Computed values

We ran G0W0 from r²SCAN, plus r²SCAN's shift by spin-orbit coupling on VCu2RbS4 [Ama2] (at the r2SCAN geometry) and found that its calculated minimum direct band gap is 2.08 eV. Experimentally, it has a band gap of 1.45 eV (optical measurement).

When full-Heusler VRu2Si is calculated with BEEF-vdW, with its ensemble's spread, the heat of formation is -0.6 eV per atom.

When marcasite-type iron diselenide [Pnnm] is calculated with OFR2, the V/N is 16 Å3/atom. In experiments on it, the volume is 16.52 Å³/atom (198 K, diffraction).

When portlandite slaked lime is calculated with optB86b-vdW, the heat of formation is -2.0 eV per atom. In experiments on it, the formation enthalpy is -235.5 kcal/mol, or -2.042 eV/atom (CdI2 type, 298 K).

When D023 HfAl3 [I4/mmm] is calculated with B3LYP, the cell parameter a is 4.008 Å and the c-axis lattice parameter is 17.279 Å. Experiment gives it a = 3.99, c = 17.15 Å (X-ray diffraction).

We ran MS2 on 1T-zirconium diselenide [P-3m1] and found that its calculated minimum direct band gap is 1.37 eV. Experiment gives it a smallest direct gap of 1.61 eV.

When β-NaFeO2-type lithium indium sulfide is calculated with DFT (PBE), the calculated E_g is 2.2 eV. Experiment gives LiInS2 (Pna21) a band gap of 3.6 eV.

When Rb3Sb2Br9 [P-3m1] is calculated with AM05, the calculated E_g is 1.9 eV. Measurements on Rb3Sb2Br9 (P-3m1) find an optical gap of 2.48 eV (at an unstated temperature).

We ran HSEsol on RbH3Se2O6 [P2_12_12_1] and found that its calculated minimum direct band gap is 5.76 eV. Measurements on it find an optical gap of 4.84 eV (single crystal, 293 K, optical absorption edge).

When alpha-tungsten hexachloride is calculated with LAK, the heat of formation is -1.1 eV per atom. Experiment gives it a formation enthalpy of -602.5 kJ/mol, or -0.8921 eV/atom (298 K).

When MnRu2Ge [Fm-3m] is calculated with r2SCAN meta-GGA, the binding energy per atom relative to free atoms is 5.28 eV per atom.

When CuAs2O4 [P42/mbc] is calculated with BEEF-vdW, the elastic tensor component C33 is 122 GPa, the elastic tensor component C44 is 9.9 GPa and the elastic tensor component C66 is 10.5 GPa.

When rutile osmium dioxide is calculated with HSE06 hybrid DFT, the calculated minimum direct band gap is 0.50 eV.

We ran HSE06 with spin-orbit coupling on CoP3 (cobalt triphosphide) [Im-3] (at the r2SCAN geometry) and found that its calculated E_g is 0.2 eV. In experiments on it, the band gap is 0.43 eV (skutterudite, 298 K).

When vacancy-ordered double perovskite Rb2TeBr6 [Fm-3m] is calculated with DFT (PBEsol), the calculated E_g is 1.8 eV. When Rb2TeBr6 (Fm-3m) is measured, the band gap is 2.19 eV (experimental optical value tabulated in a review).

When Mo2S3 (dimolybdenum trisulfide) [P2_1/m] is calculated with revPBE, the cell parameter a is 6.221 Å, the b-axis length is 3.219 Å, the c-axis lattice parameter is 8.749 Å and the lattice angle β is 103.08 deg.

When Li2O [Fm-3m] (on the r2SCAN structure) is calculated with HSE06 hybrid DFT, the calculated E_g is 6.7 eV. Measurements on Li2O (Fm-3m) find an optical gap of 6.6 eV (optical absorption).

We ran revPBE on Heusler SnTiPd2 and found that its V/N is 17 Å3/atom.

We ran HSE06 with spin-orbit coupling on CuP2 (copper diphosphide) [P2_1/c] (at the r2SCAN geometry) and found that its calculated minimum direct band gap is 1.56 eV.

We ran BLYP on Na2IrO3 (sodium iridate) [C2/m] and found that its V/N is 12 Å3/atom.

When InI (indium(I) iodide) [Cmcm] (after r2SCAN+rVV10 structural relaxation) is calculated with r²SCAN+rVV10 with independent particles and r²SCAN+rVV10's gap, the optical permittivity ε_opt is 9.37. Measurements on InI (Cmcm) find an electronic permittivity of 7.7.

When wulfenite (PbMoO4) [I41/a] is calculated with DFT (PBEsol) (remark: without LO-TO splitting), the highest optical phonon frequency at Γ is 867 cm^-1. As measured, it has a highest zone-centre phonon of 876 cm⁻¹ (tetragonal wulfenite, powder, Raman spectroscopy).

When rock-salt CaSe [Fm-3m] is calculated with HSEsol, the cell parameter a is 5.882 Å. In experiments on CaSe (Fm-3m), a = 5.91 Å (host lattice for dilute Eu2+ doping).

We ran revPBE on CaCl2-type calcium bromide and found that its heat of formation is -2.0 eV per atom. Experimentally, it has a formation enthalpy of -682.8 kJ/mol.

We ran DFT (PBEsol) on Sr-åkermanite (Sr2MgSi2O7) [P-421m] and found that its cell parameter a is 8.004 Å and its c-axis lattice parameter is 5.143 Å. In the lab, it shows a = 8.011, c = 5.164 Å (295 K, powder XRD).

We ran HSE06 hybrid DFT on BIBO (BiBO) and found that its calculated E_g is 5.4 eV. In the lab, it shows a band gap of 4.55 eV (single crystal).

We ran revTPSS on zinc-blende HgSe [F-43m] and found that its V/N is 30 Å3/atom. As measured, it has a volume of 27.98 Å³/atom (diffraction).

We ran r2SCAN meta-GGA on cubic V4GaS8 and found that its bulk modulus B_0 is 81 GPa. As measured, it has a bulk modulus of 116.3 GPa (single crystal, 295 K, single-crystal synchrotron X-ray diffraction in a diamond anvil cell).

When ordoñezite (zinc antimonate) is calculated with revPBE, the heat of formation is -1.2 eV per atom.

When zinc-blende indium(III) arsenide is calculated with PBEsol, Reuss's bound at 300 K, on the crystal relaxed again in that, the bulk modulus B_0 is 54 GPa. In experiments on it, the bulk modulus is 60 GPa (zincblende).

We ran r²SCAN+D4, with HSE06's ε∞ on LiGdF4 (gadolinium lithium fluoride) [I4_1/a] and found that its low-frequency dielectric constant is 8.

We ran r2SCAN meta-GGA on CsYHgSe3 [Cmcm] and found that its calculated E_g is 1.8 eV. Measurements on it find a band gap of 2.54 eV (orthorhombic, single crystal, (001) face, measured on (001) crystal face).